Calculated properties

CdZnSeTe (R3m) by DFT (PBE) → calculated largest eigenvalue gap in the neighborhood of the Fermi level 0.594 eV, calculated energy gap between occupied and unoccupied states 0.594 eV
monoclinic MgCd2ZnO4 (Pm, #6), neutral V_{Cd} center (site 2 of 2), 32 atoms per supercell by DFT (PBE) → calculated largest eigenvalue gap in the neighborhood of the Fermi level 0.741 eV, calculated energy gap between occupied and unoccupied states 0.000 eV
WMoTe4 (P-3m1) by HSE06@PBE → calculated largest eigenvalue gap in the neighborhood of the Fermi level 1.112 eV, calculated energy gap between occupied and unoccupied states 1.112 eV
tetragonal Ge5HfN8 (I-4, #82) by HSEsol → calculated largest eigenvalue gap in the neighborhood of the Fermi level 2.829 eV, calculated energy gap between occupied and unoccupied states 2.829 eV
tetragonal SrTiO3 (I4/mcm), neutral Ti-on-Sr antisite, 40-atom cell by B3LYP (remark: doubtful: the moment doesn't fit the electron count, so bands are partly filled on this k-mesh) → calculated largest eigenvalue gap in the neighborhood of the Fermi level 1.745 eV, calculated energy gap between occupied and unoccupied states 0.000 eV, total spin magnetic moment of the cell 0.750 μB, maximum site-projected spin moment 0.929 μB; vs measured: undoped SrTiO3 (perovskite, I4/mcm): band gap 3.22 eV (single crystal, 8 K, photoluminescence)
rhombohedral CuCrS2 (R3m, #160) by DFT (PBE) (remark: doubtful) → calculated largest eigenvalue gap in the neighborhood of the Fermi level 0.454 eV, calculated energy gap between occupied and unoccupied states 0.454 eV; vs measured: CuCrS2 (R3m): band gap 0.83 eV (nanostructure, UV-vis-NIR absorption)
alpha-Si3N4, neutral V_{N} center (site 2 of 4), 28 atoms per supercell by DFT (PBE) → calculated largest eigenvalue gap in the neighborhood of the Fermi level 2.373 eV, calculated energy gap between occupied and unoccupied states 0.000 eV; vs measured: undoped Si3N4 (P31c): optical gap 5.6 eV (powder, diffuse reflectance edge)
BiSbSeTe2, 2D form by DFT-LDA → calculated largest eigenvalue gap in the neighborhood of the Fermi level 0.527 eV, calculated energy gap between occupied and unoccupied states 0.527 eV